Computed values

GGA-PBEsol predicts that a neutral vacant iron site in intermetallic Fe2GaAl [Fm-3m, cubic] (32-atom simulation cell) (remark: doubtful: the cell, or its vacuum, may be too small for this result) has a largest spin moment on one atom of 1.891 μB.

Measurements on Ag3AsS4 (Pmn21) find a volume of 22.33 Å³/atom (diffraction). PET-OMat-S+D3(BJ) (machine-learned potential) predicts that Ag3AsS4 (silver thioarsenate) [I-42m, tetragonal] has a volume of 22.2 Å³ per atom.

GGA-PBEsol predicts that silver gallium telluride (Ag3GaTe4) [I-42m, tetragonal] has a density of states within about 0.4 eV of the Fermi level of 0.553 states/eV per atom.

GGA-PBEsol gives neutral antisite iron on the platinum sublattice in zirconium iron platinum antimonide (Zr2FePtSb2) [I-42d, tetragonal] (24-atom simulation cell) (remark: doubtful) a net spin moment of the cell of 2 μB.

HSE gives merenskyite (palladium ditelluride) a density of states within about 0.4 eV of the Fermi level of 0.354 states/eV per atom.

r2SCAN+rVV10 predicts that a (100) slab of intermetallic SrPtAuSn2 [P4/nmm, tetragonal] (9.4 Å thin film) (remark: doubtful: it includes the strain energy of another functional's geometry) has a surface energy of 0.97 J/m².

HSE12 predicts that InAl3B2As6 [P1] has a calculated widest gap near the Fermi level of 0.858 eV and a calculated gap between filled and empty levels of 0.858 eV.

r²SCAN predicts that a (11-20) slab of intermetallic BaPdNiGa [R3m, rhombohedral] (6.4 Å thin film) has a work function of 3.04 eV.